| Compound | Symmetry | Case | observed | Theory | Result |
|---|---|---|---|---|---|
| AlTaO4 | Cmmm | - | - | DFT-HSE06 | theoretical smallest direct gap 3.365 eV |
| CHfSiO₆ | No. 1 | +3% biaxial strain in the (100) plane, other dimensions held | - | DFT-PBE | directionally averaged hole effective mass (harmonic mean) 2.529 m_e |
| BaGa2H2 | P-3m1 | - | volume 17.40 Å³/atom (diffraction) | DFT-PBE | cell volume per atom 18 Å3/atom |
| K3NaPb8 | P3m1 | - | - | PET-OMat-S (machine-learned potential) | cell volume per atom 36 Å3/atom |